First-principles data

PBEsol+D3(BJ) gives As1 B2 Sb1 (P-4m2) an arithmetic mean of the Voigt and Reuss shear moduli of 106.7 GPa, a Young's modulus (Voigt–Reuss–Hill average) of 249.9 GPa, a C<sub>11</sub> of 281.8 GPa, a C<sub>12</sub> of 24.26 GPa and a C<sub>13</sub> of 72.03 GPa.
GFN1-xTB (tight binding) gives W6Mo (Fmmm) a mean atomic volume of 17 Å³/atom.
PET-MAD-S 1.6 (machine-learned potential) gives altaite (lead monotelluride) (+1.5% uniaxial strain along [001]) a mean atomic volume of 36 Å³/atom. In the lab, unstrained PbTe (Fm-3m) shows a volume of 33.90 Å³/atom (diffraction).
PET-OMat-S+D3(BJ) (machine-learned potential) predicts that Na5LiS6 (Amm2) (at 2 GPa) has a mean atomic volume of 19 Å³/atom.
PBE gives Cu2 Ga1 O4 Sc1 (P-3m1) (at 6 GPa) (remark: doubtful) a direction-averaged hole mass m<sub>h</sub> (harmonic mean) of 1.052 m0.
r2SCAN gives Ag3 H4 Li1 Sn2 (C2) an electronic DOS in a window of about ±0.2 eV centered on the Fermi energy of 0.183 states/eV per atom.
PBEsol predicts that PbZrO<sub>3</sub> (lead(II) zirconate) (Amm2) has a mean atomic volume of 14 Å³/atom. In the lab, it shows a volume of 14.36 Å³/atom (diffraction).
PBE predicts that a sheet of Sb3GaSe4Te2 (remark: doubtful: the k-points may have missed a band edge, or a crossing of bands) has a computed bandgap energy of 0.5 eV.
PBE gives NbMn (R-3m) (+4.5% shear strain between [1-100] and [0001]) an electronic DOS in a window of about ±0.2 eV centered on the Fermi energy of 0.991 states/eV per atom, an average v<sub>F</sub> of 4.517 10⁵ m/s, an energy difference ΔE with respect to the unstrained lattice of 1.394 meV per atom and a σ<sub>shear</sub> of 0.687 GPa.
PBE gives Pt3Ga3BC (Amm2) an a-axis lattice constant of 2.815 angstrom, a b of 7.258 angstrom, a unit-cell edge length c of 12.10 angstrom, a density of 10.98 g/cm³ and an average distance from each atom to its closest neighbor of 2.198 angstrom.
PBE predicts that Ba2 Hg1 Mn1 S4 (P4/mmm) (spins alternating (110) planes) has a mean atomic volume of 30 Å³/atom.
PBE gives Pb3 S2 Se1 (I4/mmm) (+2.4% biaxial strain in the (001) plane) a computed bandgap energy of 0.6 eV.
LDA gives Al<sub>2</sub>Te<sub>3</sub> (dialuminum tritelluride) (P-3m1) (+1.2% uniaxial strain along [11-20]) an electronic DOS in a window of about ±0.2 eV centered on the Fermi energy of 0.341 states/eV per atom.
r2SCAN gives Nb2O5 (P2/m) a mean atomic volume of 14 Å³/atom. As measured, Nb2O5 (C2/c) has a volume of 11.91 Å³/atom (diffraction).
RPBE+SOC gives a sheet of ordered Hf<sub>0.75</sub>Zr<sub>0.25</sub>Se<sub>2</sub> (+1.5% biaxial strain in its plane) an electron affinity χ of 4.9 eV.
r2SCAN predicts that BaSiF<sub>6</sub> (barium fluosilicate) (P2/m) has a ΔE<sub>f</sub> of -2.9 eV atom⁻¹. Experimentally, BaSiF6 (R-3m) has a formation enthalpy of -2894 kJ/mol (298 K).
PBEsol predicts that ordered Ga<sub>0.4</sub>Al<sub>0.6</sub>P<sub>0.2</sub>As<sub>0.8</sub> (I-4m2) has a ΔE<sub>f</sub> of -0.4 eV atom⁻¹.
PBEsol+D3 predicts that Al1 Cu3 In2 O6 (C2/m) has a computed lowest direct band-gap energy E<sub>dir</sub> of 1.196 eV.
HSE06@PBE gives Bi1 Li1 O6 Zr2 (R3) a computed lowest direct band-gap energy E<sub>dir</sub> of 4.405 eV.
LDA gives Br1 Lu1 P1 Sn1 (R3m) (-0.75% uniaxial strain along [0001]) an electronic DOS in a window of about ±0.2 eV centered on the Fermi energy of 0.629 states/eV per atom and an average v<sub>F</sub> of 2.412 10⁵ m/s.
LDA predicts that ZnGeN<sub>2</sub> (zinc germanium dinitride) (P3m1) has a mean atomic volume of 11 Å³/atom. Experiment gives ZnGeN2 (Pna21) a volume of 11.40 Å³/atom (diffraction).
PBEsol predicts that In3 Sn1 (Cm) has a density of 6.677 g/cm³, an average distance from each atom to its closest neighbor of 2.857 angstrom, an a-axis lattice constant of 8.422 angstrom, a b of 5.524 angstrom, a unit-cell edge length c of 4.952 angstrom and an angle between the a and c axes of the conventional cell of 90.33 deg.
PBEsol gives Sn3Ge (C2/m) (+1.5% uniaxial strain along [100], other dimensions held) an average distance from each atom to its closest neighbor of 2.827 angstrom, a minimum distance from Sn to its nearest neighbors of 2.846 angstrom and a longest Sn bond length in the first coordination shell of 3.141 angstrom.
LDA gives ordered InSb<sub>0.5</sub>As<sub>0.5</sub> (P-4m2) (+2% biaxial strain in the (001) plane) an energy difference ΔE with respect to the unstrained lattice of 4.570 meV per atom and an avg. in-plane stress (+ = tension) of 1.228 GPa.
r2SCAN gives ordered Ta<sub>0.2</sub>Nb<sub>0.8</sub>C (R-3m) (on the lattice of TaNb4N5) an electronic DOS in a window of about ±0.2 eV centered on the Fermi energy of 0.355 states/eV per atom.
HSE06 predicts that a sheet of Mo1 Se1 Te1 (+1% biaxial strain in its plane) has a computed bandgap energy of 1.7 eV.
PBE predicts that HfN (hafnium(III) nitride) (F-43m) has an electronic DOS in a window of about ±0.2 eV centered on the Fermi energy of 0.327 states/eV per atom and an average v<sub>F</sub> of 7.345 10⁵ m/s.
PBEsol gives P2 Ta1 V1 (C2) (-1% biaxial strain in the (001) plane) an energy difference ΔE with respect to the unstrained lattice of 4.388 meV per atom and an avg. in-plane stress (+ = tension) of -4.880 GPa.
HSE06@PBE gives ordered ZnS<sub>0.875</sub>Se<sub>0.125</sub> (P3m1) (at 20 GPa) a computed bandgap energy of 3.3 eV.
PET-OMAD-S+D3(BJ) (machine-learned potential) gives As1 B1 In1 P1 (Pmn2<sub>1</sub>) (-0.8% biaxial strain in the (001) plane) a mean atomic volume of 18 Å³/atom.
WC predicts that In6 N8 Si1 Zn1 (Pm) has a ΔE<sub>f</sub> of -0.3 eV atom⁻¹.
LDA gives Ba1 O6 Ru1 Sr1 Ti1 (P4mm) (remark: doubtful) a maximum site-projected spin moment of 0.001 μB.